PBEsol gives YAg (Cmcm, orthorhombic) (remark: without LO-TO splitting) a highest phonon wavenumber at q = 0 (without LO–TO splitting) of 162 cm⁻¹. PET-OMat-S (machine-learned potential) gives Y4Sc3AlN8 (P2/m) (remark: without LO-TO splitting) a highest phonon wavenumber at q = 0 (without LO–TO splitting) of 608 cm⁻¹. PET-OMat-S+D3(BJ) (machine-learned potential) gives SbOBr (antimonyl bromide) (Pnma, orthorhombic) (remark: without LO-TO splitting) a highest phonon wavenumber at q = 0 (without LO–TO splitting) of 527 cm⁻¹. PET-OMat-S (machine-learned potential) gives t-zirconium(IV) oxide (remark: without LO-TO splitting) a highest phonon wavenumber at q = 0 (without LO–TO splitting) of 621 cm⁻¹. In the lab, it shows a highest zone-centre phonon of 648 cm⁻¹ (tetragonal, powder, Raman spectroscopy).